With r2SCAN, we obtain for Mn3Al10 (P63/mmc) a cell volume per atom of 14.8 Å³ per atom.
When FeVO4·H2O (P-1) is measured, the volume is 10.54 Å³/atom (diffraction). With r²SCAN+U, we obtain for FeVO4·H2O (P-1) a cell volume per atom of 10.6 Å³ per atom.